Computed values

WS2 in P-6m2, #187, at 3 GPa | mTASK | hole effective mass m_h* harmonically averaged over directions: 0.787 m0; vs measured: WS2 (single layer, P63/mmc): hole mass 0.4 m_e (monolayer, film, 110 K, ARPES)
Mo4Ru2NiAl9 in P4mm | revTPSS | mean density of states in a window of roughly ±0.4 eV centred on E_F: 0.501 states/eV per atom
Rb2InAsBr6 in R-3, #148 | SCAN | average volume per atom: 35 Å³/atom
SbOBr in P4/nmm, #129 | r2SCAN+rVV10 | average volume per atom: 20 Å³/atom